Simulation summary

We ran HSE on KTaO3 [Cmmm] and found that its theoretical Eg (direct) is 4.246 eV, its VRH shear modulus G is 68.79 GPa, its Young's modulus (Voigt–Reuss–Hill average) is 179.0 GPa, its relative energy vs. the Pm-3m polymorph is 31.44 meV per atom, its Poisson's ratio (Hill) is 0.301 and its aggregate compressional wave velocity VP is 6.029 km/s. When KTaO3 (Pm-3m) is measured, the smallest direct gap is 4.35 eV (single crystal, spectroscopic ellipsometry), the shear modulus is 124 GPa, the Young's modulus is 316 GPa and the Poisson's ratio is 0.27. When CdAl2O4 [P-42m] is calculated with HSE, the theoretical Eg (direct) is 4.181 eV. When CdIn2SiO6 [R3] (+3% uniaxial strain along [0001]) is calculated with GW (G0W0 from r2SCAN), the theoretical Eg (direct) is 2.738 eV. When HfS2 [P63/mmc] is calculated with HSE06+D3(BJ), the theoretical Eg (direct) is 1.789 eV. We ran DD-r2SCANH on Li9BiSb2 [Immm] (+1.5% biaxial strain in the (001) plane, other dimensions held) and found that its theoretical Eg (direct) is 1.577 eV. We ran evGW@r2SCAN on MgCdZn4O6 [P3] (+3% biaxial strain in the (0001) plane, other dimensions held) and found that its theoretical Eg (direct) is 3.067 eV. We ran r2SCAN+D3(BJ)-ATM on weberite-type La3NbO7 [Pnma] and found that its theoretical Eg (direct) is 3.440 eV. We ran GGA-PBEsol on Mg3P2 [C2/m] (-0.8% biaxial strain in the (001) plane) and found that its theoretical Eg (direct) is 1.791 eV. Measurements on unstrained Mg3P2 (Ia-3) find a band gap of 1.6 eV (approximate value). We ran HSE03 on LuSe2 [C2/m] and found that its theoretical Eg (direct) is 2.108 eV. When RbCdCl2Br [P4/mmm] (+2% uniaxial strain along [001], other dimensions held) is calculated with r²SCAN, the theoretical Eg (direct) is 2.557 eV. When SrYF5 [Immm] is calculated with vdW-DF-cx, the theoretical Eg (direct) is 6.475 eV. When BP [P63/mmc] (-0.75% biaxial strain in the (0001) plane) is calculated with GFN1-xTB (tight binding), the theoretical Eg (direct) is 0.825 eV. Measurements on BP (F-43m) find a smallest direct gap of 4.25 eV (film, photo- and electroreflectance). When Cd6S2Se3Te [Cm] (+1.6% biaxial strain in the (001) plane, other dimensions held) is calculated with HSE, the theoretical Eg (direct) is 1.206 eV, the strain energy per atom is 4.909 meV per atom and the mean biaxial stress (tension positive) is 1.659 GPa. We ran HSE on Pb3Zn5S6Te2 [P3m1] (on the lattice of Cd3Zn5S6Te2) and found that its theoretical Eg (direct) is 1.532 eV and its harmonic mean of the directional hole effective masses is 1.375 m_0. When SnHg3Se2Te2 [Cmm2] is calculated with BEEF-vdW, the theoretical Eg (direct) is 0.518 eV. We ran HSE on In2Al5Sb6As [R3m] (-4.5% biaxial strain in the (0001) plane) and found that its theoretical Eg (direct) is 0.626 eV, its strain energy per atom is 47.98 meV per atom and its mean biaxial stress (tension positive) is -6.047 GPa. We ran r²SCAN on ordered Mg0.25Cd0.75S0.5Se0.5 [R3m] and found that its theoretical Eg (direct) is 0.875 eV. We ran rev-vdW-DF2 on ZnAs2Te [R3m] (+1% biaxial strain in the (0001) plane, other dimensions held) and found that its theoretical Eg (direct) is 0.680 eV. We ran HSE on trirutile ZnTa2O6 (+1% biaxial strain in the (100) plane) and found that its theoretical Eg (direct) is 4.410 eV and its median energy of optical transitions is 8.605 eV. When unstrained ZnTa2O6 (Pbcn) is measured, the band gap is 4.36 eV. We ran HSE06+D3 on C4H6Cl10Ge4 [P-1] and found that its theoretical Eg (direct) is 5.397 eV. When rock-salt YN [Fm-3m] is calculated with GW (G0W0 from r2SCAN), the theoretical Eg (direct) is 1.259 eV. Experiment gives it a smallest direct gap of 1.45 eV (powder, optical absorption edge). When AsN2F5 [Immm] is calculated with HSE06+D3 (remark: doubtful: two programs disagree under rev-vdW-DF2), the theoretical Eg (direct) is 6.819 eV. We ran HSE on ordered Rb0.4Na0.6Br [C2/m] (-1% uniaxial strain along [001]) and found that its theoretical Eg (direct) is 5.151 eV. When Fe3AlInSi3 [P-1] (-1% biaxial strain in the (001) plane) is calculated with GW (G0W0 from HSE06) (remark: doubtful), the theoretical Eg (direct) is 1.226 eV.